DFT results

SevenNet-l3i5 (machine-learned potential) predicts that Al2 N1 P1 [P3m1] (-0.5% isotropic strain within the (0001) plane) (remark: without LO-TO splitting) has a highest optical phonon frequency at Γ of 614 1/cm.
MACE-MPA-0 (machine-learned potential) gives B20 RuSi (remark: without LO-TO splitting) a highest optical phonon frequency at Γ of 418 1/cm.
LDA predicts that GaAlNP [P3m1] (remark: without LO-TO splitting) has a highest optical phonon frequency at Γ of 712 1/cm.
r2SCAN predicts that ordered In$_{0.25}$Ga$_{0.5}$Al$_{0.25}$Sb [Pmm2] (remark: without LO-TO splitting) has a highest optical phonon frequency at Γ of 325 1/cm.
PBEsol gives Ba [P6$_{3}$/mmc] (remark: without LO-TO splitting) a highest optical phonon frequency at Γ of 77 1/cm.
MACE-MPA-0 (machine-learned potential) gives Lu1 Nb1 O4 [P2$_{1}$] (remark: without LO-TO splitting) a highest optical phonon frequency at Γ of 733 1/cm.
PBE gives wurtzite ZnS (remark: without LO-TO splitting) a highest optical phonon frequency at Γ of 323 1/cm. When ZnS (F-43m) is measured, the highest zone-centre phonon is 277 cm⁻¹ (Raman scattering at room temperature).
RPBE+D3 predicts that trigonal Te (remark: without LO-TO splitting) has a highest optical phonon frequency at Γ of 132 1/cm. Measurements on it find a highest zone-centre phonon of 141 cm⁻¹ (Raman at room temperature).